{"formula": "tetragonal As₂Ba₂MnO₂Zn₂", "sg": "No. 139", "case": "+1% biaxial strain in the (001) plane, other dimensions held", "xc": "PET-OMat-S (machine-learned potential)", "remark": "without LO-TO splitting", "top zone-centre optical mode [1/cm]": 387}
{"formula": "Ti3Mo2Pt", "sg": "P4/mmm", "case": "at 6 GPa", "xc": "EAM (force field)", "remark": "without LO-TO splitting", "top zone-centre optical mode [1/cm]": 263}
{"formula": "rhombohedral Ba-Pd-Sn compound BaPd₂Sn", "sg": "No. 166", "xc": "HSE", "remark": "without LO-TO splitting", "top zone-centre optical mode [1/cm]": 180}
{"formula": "hexagonal barium nickel arsenide (BaNiAs)", "sg": "No. 187", "xc": "PET-OMat-S (machine-learned potential)", "remark": "without LO-TO splitting", "top zone-centre optical mode [1/cm]": 211}
{"formula": "Zn2PBr", "sg": "I-42d", "case": "-0.5% uniaxial strain along [001]", "xc": "GGA-PBEsol", "remark": "without LO-TO splitting", "top zone-centre optical mode [1/cm]": 409}
{"formula": "trigonal Mg₄STe₃", "sg": "No. 156", "xc": "r²SCAN", "remark": "without LO-TO splitting", "top zone-centre optical mode [1/cm]": 368}
{"formula": "rhombohedral Ca-Pd-In compound Ca₂Pd₃In", "sg": "No. 166", "xc": "r²SCAN", "remark": "without LO-TO splitting", "top zone-centre optical mode [1/cm]": 236}
{"formula": "trigonal AuGeSb", "sg": "No. 156", "case": "on the lattice of AuGeAs", "xc": "r²SCAN", "remark": "without LO-TO splitting", "top zone-centre optical mode [1/cm]": 170}
{"formula": "trigonal calcium bismuth oxide (CaBi₂O₆)", "sg": "No. 162", "case": "+1% biaxial strain in the (0001) plane", "xc": "HSE", "remark": "without LO-TO splitting", "top zone-centre optical mode [1/cm]": 593}
{"formula": "tetragonal Zr-Pd-Al compound Zr₂PdAl₂", "sg": "No. 127", "xc": "EAM (force field)", "remark": "without LO-TO splitting", "top zone-centre optical mode [1/cm]": 330}
{"formula": "orthorhombic Nb-W-Pt compound NbWPt₂", "sg": "No. 47", "xc": "SevenNet-0 (machine-learned potential)", "remark": "without LO-TO splitting", "top zone-centre optical mode [1/cm]": 158}
{"formula": "tetragonal CdMgSe₄SnZn", "sg": "No. 82", "xc": "GGA-PBEsol", "remark": "without LO-TO splitting", "top zone-centre optical mode [1/cm]": 256}
{"formula": "triclinic Ge₃O₂Se₄", "sg": "No. 1", "case": "-2.4% biaxial strain in the (010) plane", "xc": "GGA-PBEsol", "remark": "without LO-TO splitting", "top zone-centre optical mode [1/cm]": 758}
{"formula": "wurtzite InP", "sg": "P63mc", "case": "-1.6% uniaxial strain along [11-20]", "xc": "HSE", "remark": "without LO-TO splitting", "top zone-centre optical mode [1/cm]": 338, "lab value": "unstrained InP (zinc blende, F-43m): highest zone-centre phonon 305 cm⁻¹ (single crystal, 300 K, Raman scattering)"}
{"formula": "cubic AsCs₂F₆Rb", "sg": "No. 225", "case": "+1.6% uniaxial strain along [110]", "xc": "PET-MAD-S 1.6 (machine-learned potential)", "remark": "without LO-TO splitting", "top zone-centre optical mode [1/cm]": 457}
{"formula": "monoclinic magnesium gold fluoride (MgAu₂F₈)", "sg": "No. 12", "case": "-1.5% biaxial strain in the (001) plane", "xc": "r2SCAN+D3(BJ)", "remark": "without LO-TO splitting", "top zone-centre optical mode [1/cm]": 631}